Calculated properties

Calculations on monoclinic Sr$_4$Pd$_4$O$_{11}$ (space group Pm) with r²SCAN yield an E$_g$ (r2SCAN, no SOC) of 0.25 eV.

With r²SCAN, we obtain for rhombohedral In$_2$HfBr$_6$ (space group R$\bar{3}$) an E$_g$ (r2SCAN, no SOC) of 2.80 eV.

With r²SCAN, we obtain for cubic Rb$_4$CaU$_3$S$_{12}$ (space group Im$\bar{3}$m) an E$_g$ (r2SCAN, no SOC) of 0.62 eV.

With r²SCAN, we obtain for monoclinic Be$_2$As$_2$O$_7$ (space group C2/c) an E$_g$ (r2SCAN, no SOC) of 4.58 eV.

With r²SCAN, we obtain for monoclinic RbPHS$_3$ (space group C2/m) an E$_g$ (r2SCAN, no SOC) of 2.62 eV.

Calculations on triclinic C$_{20}$H$_{13}$N$_3$OS (space group P$\bar{1}$) with r²SCAN yield an E$_g$ (r2SCAN, no SOC) of 1.72 eV.

Calculations on monoclinic MgCdGe$_2$O$_6$ (space group C2/c) with r²SCAN yield an E$_g$ (r2SCAN, no SOC) of 2.63 eV.

With r²SCAN, we obtain for rhombohedral Ba$_6$Lu$_2$W$_3$O$_{18}$ (space group R$\bar{3}$m) an E$_g$ (r2SCAN, no SOC) of 3.08 eV.

With r²SCAN, we obtain for Cs6Cd2O5 (space group Cm) an E$_g$ (r2SCAN, no SOC) of 1.86 eV.

With r²SCAN, we obtain for monoclinic CsNI (space group C2/m) an E$_g$ (r2SCAN, no SOC) of 3.48 eV.

With r²SCAN, we obtain for SrMg2Al2N4 (space group Cm) an E$_g$ (r2SCAN, no SOC) of 3.09 eV.

Calculations on orthorhombic Ba$_5$V$_2$O$_4$S$_8$ (space group Cmce) with r²SCAN yield an E$_g$ (r2SCAN, no SOC) of 1.39 eV.

Calculations on monoclinic LiCuMg$_2$O$_4$ (space group C2/c) with r²SCAN yield an E$_g$ (r2SCAN, no SOC) of 0.66 eV.

With r²SCAN, we obtain for monoclinic SrGaPaO$_5$ (space group C2/c) an E$_g$ (r2SCAN, no SOC) of 3.77 eV.

Calculations on Na3GaF6 (space group P21/c) with r²SCAN yield an E$_g$ (r2SCAN, no SOC) of 7.16 eV.

Calculations on trigonal CsK$_3$Na$_2$Bi$_2$ (space group P3m1) with r²SCAN yield an E$_g$ (r2SCAN, no SOC) of 0.42 eV.

With r²SCAN, we obtain for beta-mercurous molybdate (space group P2$_1$/c) an E$_g$ (r2SCAN, no SOC) of 2.13 eV.

Calculations on orthorhombic Y$_2$CuScTe$_5$ (space group Cmc2$_1$) with r²SCAN yield an E$_g$ (r2SCAN, no SOC) of 0.21 eV.

With r²SCAN, we obtain for monoclinic K$_3$YAc$_2$O$_6$ (space group C2/m) an E$_g$ (r2SCAN, no SOC) of 3.90 eV.

Calculations on monoclinic NaHg(SO$_4$)F (space group C2/c) with r²SCAN yield an E$_g$ (r2SCAN, no SOC) of 2.50 eV.

Calculations on C12H14AgN3O3S (space group Pc, no. 7) with r²SCAN yield an E$_g$ (r2SCAN, no SOC) of 1.86 eV.

With r²SCAN, we obtain for cubic Bi$_2$ZnS$_4$ (space group Fd$\bar{3}$m) an E$_g$ (r2SCAN, no SOC) of 0.59 eV.

With r²SCAN, we obtain for orthorhombic HgCdSe$_2$ (space group Pmn2$_1$) an E$_g$ (r2SCAN, no SOC) of 0.15 eV.

Calculations on HgInAlTe2Se2 (space group P1) with r²SCAN yield an E$_g$ (r2SCAN, no SOC) of 1.31 eV.

Calculations on trigonal Cs$_3$Pb$_2$CdCl$_9$ (space group P$\bar{3}$m1) with r²SCAN yield an E$_g$ (r2SCAN, no SOC) of 3.15 eV.

Calculations on C12H12F5NO4Ti (space group P-1) with r²SCAN yield an E$_g$ (r2SCAN, no SOC) of 3.02 eV.

With r²SCAN, we obtain for orthorhombic LiMgVO$_4$ (space group Cmcm) an E$_g$ (r2SCAN, no SOC) of 3.80 eV. Experiment gives it a band gap of 3.43 eV (powder, UV-Vis diffuse reflectance).

Calculations on monoclinic Rb$_2$ScSi$_4$O$_{10}$F (space group P2$_1$/m) with r²SCAN yield an E$_g$ (r2SCAN, no SOC) of 5.75 eV.

With r²SCAN, we obtain for Li4BiInO6 (space group C2) an E$_g$ (r2SCAN, no SOC) of 2.43 eV.

With r²SCAN, we obtain for triclinic LiGa(PO$_4$)F (space group P$\bar{1}$) an E$_g$ (r2SCAN, no SOC) of 5.44 eV.

With r²SCAN, we obtain for rhombohedral Tl$_6$TeO$_6$ (space group R$\bar{3}$) an E$_g$ (r2SCAN, no SOC) of 2.13 eV.

With r²SCAN, we obtain for monoclinic C$_5$H$_6$N$_2$OS (space group P2$_1$/c) an E$_g$ (r2SCAN, no SOC) of 2.97 eV.